Computed values

1. Zr2Pt9Sn (space group P4/mmm), neutral Sn-on-Pt antisite (site 2 of 4), 24-atom cell, from the pure elements: GAM (remark: doubtful: it includes the strain energy of another functional's geometry) formation energy 2.1 eV
2. In3Al4As5Sb2 (space group Cm), neutral Sb antisite on the As site (SbAs) (site 4 of 5), 42-atom simulation cell, with respect to the elemental phases: DFT (PBEsol) formation energy 0.5 eV
3. Li3BrI2 (space group Imm2), Te replacing I (TeI), substituted fraction x = 1/18: optB88-vdW net spin moment of the cell 1 μB, largest spin moment on one atom 0.717 μB
4. Mn2Zr2CGe2 (space group I4/mmm), (100) slab, 5.7-Å-thick slab: r2SCAN meta-GGA work function 4.1 eV
5. Zr4CoAg (space group P4/mmm): r2SCAN meta-GGA density of states within about 0.4 eV of the Fermi level 0.655 states/eV per atom, spin polarisation near the Fermi level -2.85 %, largest spin moment on one atom 1.508 μB
6. BaPdIn (space group C2/m), (001) surface, 17.1 Å film: HSE06 hybrid DFT density of states within about 0.2 eV of the Fermi level 0.542 states/eV per atom
7. CaAu2In2 (space group I4/mmm), (100) slab, 8.6-Å-thick slab: r2SCAN meta-GGA density of states within about 0.2 eV of the Fermi level 0.577 states/eV per atom
8. ordered Ga1.5Al0.5NP (space group P3m1), Se replacing N (SeN) (next to 1 Al and 3 Ga), substituted fraction x = 1/8: SCAN (remark: doubtful: it includes the strain energy of another functional's geometry) substitution energy 0.6 eV
9. SrMg4La (space group F-43m): DFT (PBEsol) density of states within about 0.4 eV of the Fermi level 0.848 states/eV per atom
10. LaRuGe3 (space group I4mm), neutral vacant Ge site (VGe) (5-fold site), 25-atom simulation cell, with respect to the elemental phases: DFT (PBEsol) formation energy 2.4 eV
11. Zr2Pt2AlBi (space group Fdd2), Ag replacing Pt (AgPt), substituted fraction x = 1/8: DFT (PBEsol) substitution energy 3.1 eV
12. Ti2CoPd (space group P4/mmm), Nb replacing Ti (NbTi), substituted fraction x = 1/16: r2SCAN meta-GGA lattice constant a 2.895 Å, lattice constant c 6.894 Å, mean distance from the doped site to its 12 nearest neighbours 2.772 Å, change in volume per atom 0.086 %
13. LuWO4Cl (space group P-1), F replacing Cl (FCl), substituted fraction x = 1/4: HSE06 hybrid DFT (remark: doubtful: it includes the strain energy of another functional's geometry) substitution energy -2.2 eV
14. Mg5Ni (space group P4/mmm), (110) slab, 8.8-Å-thick slab: DFT (PBEsol) work function 3.7 eV
15. Ir2Si (space group Fm-3m), As replacing Si (AsSi), substituted fraction x = 1/8: r2SCAN+SOC density of states within about 0.4 eV of the Fermi level 0.704 states/eV per atom
16. Cd4FeOTe2Se2 (space group C2): SevenNet-l3i5 (machine-learned potential) shear modulus (Hill average) 11.06 GPa, Young's modulus (Hill average) 30.51 GPa, highest zone-centre vibration of the computed cell 328.5 cm⁻¹, energy of mixing from Cd4FeOSe4 and Cd4FeOTe4 in the I-4 structure 4.291 meV/atom, Poisson's ratio (Hill average) 0.379, longitudinal speed of sound in a polycrystal 3.165 km/s
17. Cu2ZnSnS4 (space group I-42m), Cr substituting for Cu, 1 in 8: HISS calculated widest gap near the Fermi level 0.734 eV, calculated gap between filled and empty levels 0.734 eV, net spin moment of the cell 5 μB, largest spin moment on one atom 3.978 μB
18. Au4Ag2Li3 (space group C2/m): r2SCAN meta-GGA mean distance from Li to its 12 nearest neighbours 2.847 Å
19. ordered CdSnSe0.5STe0.5 (space group P4mm): BEEF-vdW (remark: doubtful: it includes the strain energy of another functional's geometry) energy of mixing from Cd2Sn2Se3Te and Cd2Sn2S3Te in the P4mm structure 8.619 meV/atom
20. Ba4Mg5Y (space group P4/mmm): PET-OMat-S (machine-learned potential) elastic constant C44 18.37 GPa, Poisson's ratio (Hill average) 0.223
21. Sr3GeO (space group Pnma): MACE-MPA-0 (machine-learned potential) volume 26 Å³ per atom; vs experiment: volume = 25.73 Å³/atom (diffraction)
22. L21 MgNi2Sb: HSE06 hybrid DFT density of states within about 0.2 eV of the Fermi level 0.293 states/eV per atom, mean Fermi velocity 8.795 10⁵ m/s
23. TiCo8 (space group I4/mmm): WC (remark: doubtful) density of states within about 0.4 eV of the Fermi level 1.128 states/eV per atom, spin polarisation near the Fermi level -60.34 %, largest spin moment on one atom 1.450 μB
24. BiGaO2S (space group P4mm), Te replacing S (TeS), substituted fraction x = 1/6: HSE06 hybrid DFT calculated widest gap near the Fermi level 1.980 eV, calculated gap between filled and empty levels 1.980 eV
25. YBi2Cu3O6 (space group C2/m): r2SCAN meta-GGA (remark: doubtful) hole mass (harmonic mean over directions) 1.916 m_e
26. VPdTe4 (space group Cm), 2D sheet, 1-layer slab: HSE06+D3(BJ) magnetic moment 0.2 μB per atom
27. TiPtPdAu (space group I-4m2), (100) surface, 7.9 Å film: HSE06 hybrid DFT calculated band gap 0.0 eV
28. SrPtAuSn2 (space group P4/nmm), (100) slab, 4.7-Å-thick slab: DFT (PBEsol) work function 3.5 eV
29. Fe5B2Si (space group Fmmm), Pb replacing Fe (PbFe) (4-fold site), substituted fraction x = 1/20: DFT (PBEsol) lattice constant a 7.835 Å, lattice constant b 7.792 Å, lattice constant c 10.22 Å, mean distance from the doped site to its 4 nearest neighbours 2.398 Å, change in volume per atom 4.348 %
30. Pd4NiPt (space group P1): r2SCAN meta-GGA magnetic moment 0.5 μB per atom
31. Co2AgAl (space group P3m1), (11-20) surface, 8.1 Å film: v2-sregTM magnetic moment 0.9 μB per atom
32. L12 Ni3Sn, Zr replacing Ni (ZrNi), substituted fraction x = 1/24: r2SCAN meta-GGA density of states within about 0.4 eV of the Fermi level 0.627 states/eV per atom